1. spinel ZnGa2O4 (Fd-3m): rev-vdW-DF2 volume 10.6 Å³/atom
2. MAX-phase V₂GeC: DFT-HSE06 volume 11.5 Å³/atom
3. defect chalcopyrite HgGa₂S₄ (No. 82): DFT-PBEsol volume 22.2 Å³/atom; vs experimental value: volume 22.21 Å³/atom (diffraction)
4. GdC2 (I4/mmm): MACE-MPA-0 (a learned potential that was trained on PBE), at its own relaxed structure and not DFT's volume 14.6 Å³/atom